DFT results

When Pt substituting for Ni (next to 5 Co, 2 Ge, 3 Ni and 3 Si) in Co2Ni2SiGe (space group Pm) (25% Pt) is calculated with DFT (PBE), the lattice parameter along the a axis is 5.238 Å, the lattice parameter b is 3.784 Å, the lattice constant c is 7.182 Å, the average of the 13 shortest interatomic distances from the doping site is 2.658 Å and the change in cell volume per atom is 4.652 %.
We ran DFT (PBEsol) on Bi substituting for Sb in AuSb2 (space group Pa-3) (1 in 16) and found that its lattice parameter along the a axis is 6.686 Å, its average of the 4 shortest interatomic distances from the doping site is 2.876 Å and its change in cell volume per atom is 0.669 %.
When aluminum replacing zinc in schafarzikite-type ZnSb2O4 (1 in every 4 substituted) is calculated with DFT (PBE), the lattice parameter along the a axis is 8.469 Å, the lattice constant c is 6.034 Å, the average of the 6 shortest interatomic distances from the doping site is 1.946 Å and the change in cell volume per atom is -5.765 %.
We ran DFT (PBE) on tin replacing indium in rhombohedral In2O3 (1 in every 12 substituted) and found that its lattice parameter along the a axis is 5.598 Å, its lattice constant c is 14.80 Å, its average of the 6 shortest interatomic distances from the doping site is 2.148 Å and its change in cell volume per atom is 0.865 %.
We ran DFT (PBEsol) on orthorhombic ScLaO3 (space group No. 62) and found that its lattice parameter along the a axis is 5.764 Å, its lattice parameter b is 8.039 Å, its lattice constant c is 5.639 Å, its crystal density is 5.894 g/cm3, its average nearest-neighbor distance is 2.144 Å and its shortest interatomic distance is 2.085 Å. Measurements on it find a = 5.791, b = 8.095, c = 5.68 Å (diffraction, on the paper's own axes) and a density of 5.786 g/cm³ (perovskite, from unit-cell volume).
When sulfur replacing nitrogen (next to 1 Al and 3 Ga) in ordered Ga0.5Al0.5N (space group No. 156) ((0001)-oriented, in-plane biaxial strain of -2%, 1 of 18 sites doped) is calculated with DFT (PBEsol), the lattice parameter along the a axis is 3.083 Å, the lattice constant c is 5.273 Å, the average of the 4 shortest interatomic distances from the doping site is 2.228 Å and the change in cell volume per atom is 2.446 %.
When BeGeAsP (space group No. 6) is calculated with DFT (PBE), the lattice parameter along the a axis is 6.539 Å, the lattice parameter b is 3.782 Å and the lattice constant c is 6.557 Å.
We ran DFT (PBEsol) on AuCu2Sn (space group Ama2) and found that its lattice parameter along the a axis is 4.335 Å, its lattice parameter b is 10.17 Å, its lattice constant c is 5.715 Å, its crystal density is 11.67 g/cm3, its average nearest-neighbor distance is 2.629 Å and its shortest interatomic distance is 2.573 Å.
We ran DFT (PBEsol) on Al substituting for Ga (site 3 of 3) in InGa3O6 (space group R3) (1 in 12) and found that its lattice parameter along the a axis is 5.125 Å, its lattice constant c is 13.65 Å, its average of the 6 shortest interatomic distances from the doping site is 1.959 Å and its change in cell volume per atom is -0.786 %.
We ran DFT (PBE) on GaAs (gallium arsenide) and found that its lattice parameter along the a axis is 5.768 Å, its crystal density is 5.006 g/cm3, its average nearest-neighbor distance is 2.498 Å and its shortest interatomic distance is 2.498 Å. Measurements on it find a = 5.65 Å (zincblende, 298 K) and a density of 5307 kg/m³ (cubic, single crystal).
We ran PBE+D3(BJ) on chlorine replacing sulfur (next to 3 Sn) in TiSnS4 (titanium tin sulfide) (space group No. 164) (doped with 25% chlorine) and found that its lattice parameter along the a axis is 3.559 Å, its lattice constant c is 11.67 Å, its average of the 3 shortest interatomic distances from the doping site is 2.793 Å and its change in cell volume per atom is 4.438 %.
When sulfur replacing nitrogen (site 3 of 5) in B6N5P (space group No. 8) (1 in every 15 substituted) is calculated with DFT (PBE), the lattice parameter along the a axis is 10.16 Å, the lattice parameter b is 2.692 Å, the lattice constant c is 6.514 Å, the average of the 4 shortest interatomic distances from the doping site is 1.869 Å and the change in cell volume per atom is 3.775 %.
When germanium replacing phosphorus (site 2 of 2) in ordered Ta0.5Nb0.5P (space group No. 7) (1 in every 16 substituted) is calculated with r2SCAN meta-GGA, the lattice parameter along the a axis is 4.725 Å, the lattice parameter b is 4.730 Å, the lattice constant c is 6.182 Å, the average of the 6 shortest interatomic distances from the doping site is 2.591 Å and the change in cell volume per atom is 0.742 %.
We ran PBE+D3(BJ) on 3R-MoSe2 and found that its lattice parameter along the a axis is 3.284 Å, its lattice constant c is 18.98 Å, its crystal density is 7.135 g/cm3, its average nearest-neighbor distance is 2.528 Å and its mean spacing of neighbouring layers is 6.327 Å. Experimentally, it has a = 3.296 Å (3R). Experimentally, MoSe2 (hexagonal, P63/mmc) has a density of 6.9806 g/cm³ (single crystal).
When CsHg2 intermetallic (space group No. 227) is calculated with r2SCAN meta-GGA, the lattice parameter along the a axis is 9.534 Å.
We ran DFT (PBEsol) on cobalt replacing manganese in Hf2Mn intermetallic (space group No. 227) (1 in every 8 substituted) and found that its lattice parameter along the a axis is 11.86 Å, its average of the 12 shortest interatomic distances from the doping site is 2.829 Å and its change in cell volume per atom is 0.086 %.